{"compound": "Ti12In3Bi", "space_group": "Pmmm", "method": "r2SCAN meta-GGA", "magnetization M [μB per atom]": 0.8}
{"compound": "FeNi2", "space_group": "C2/m", "measured": "FeNi2 (alloy, Fm-3m): saturation moment per atom = 1.444 μB (2 K, SQUID)", "method": "r2SCAN meta-GGA", "magnetization M [μB per atom]": 1.5}
{"compound": "Co4NiAl5", "space_group": "P4/mmm", "method": "r2SCAN meta-GGA", "magnetization M [μB per atom]": 0.0}
{"compound": "NaCePo2", "space_group": "R-3m", "method": "r2SCAN+rVV10", "magnetization M [μB per atom]": 0.0}
{"compound": "K2U2TiTe6", "space_group": "C2/m", "method": "r2SCAN+rVV10", "magnetization M [μB per atom]": 0.5}
{"compound": "Lu2Co12P7", "space_group": "P-6", "measured": "saturation moment per atom = 0.19 μB", "method": "r2SCAN meta-GGA", "magnetization M [μB per atom]": 0.3}
{"compound": "BaCu2(AsO4)2", "space_group": "P21/c", "method": "r2SCAN meta-GGA", "magnetization M [μB per atom]": 0.0}
{"compound": "C13H9MnNO5", "space_group": "Imma", "method": "r2SCAN+rVV10", "magnetization M [μB per atom]": 0.0}
{"compound": "Ti2VMo6", "space_group": "C2/m", "method": "r2SCAN meta-GGA", "magnetization M [μB per atom]": 0.1}
{"compound": "CoPt12In3", "space_group": "P4/mmm", "method": "r2SCAN meta-GGA", "magnetization M [μB per atom]": 0.2}
{"compound": "Cr2Pd4Pt3", "space_group": "C2/m", "method": "r2SCAN meta-GGA", "magnetization M [μB per atom]": 0.0}
{"compound": "HfV2Ni4As4", "space_group": "Pm", "method": "r2SCAN meta-GGA", "magnetization M [μB per atom]": 0.0}
{"compound": "CaTiF5", "space_group": "P21/c", "method": "r2SCAN+U", "magnetization M [μB per atom]": 0.1}
{"compound": "KCu2Cl4", "space_group": "Fddd", "method": "r2SCAN+U+rVV10", "magnetization M [μB per atom]": 0.1}
{"compound": "Cs2LiMoBr6", "space_group": "Fm-3m", "method": "r2SCAN+U+rVV10", "magnetization M [μB per atom]": 0.0}
{"compound": "MoCr2Si", "space_group": "P42/mmc", "method": "r2SCAN meta-GGA", "magnetization M [μB per atom]": 0.0}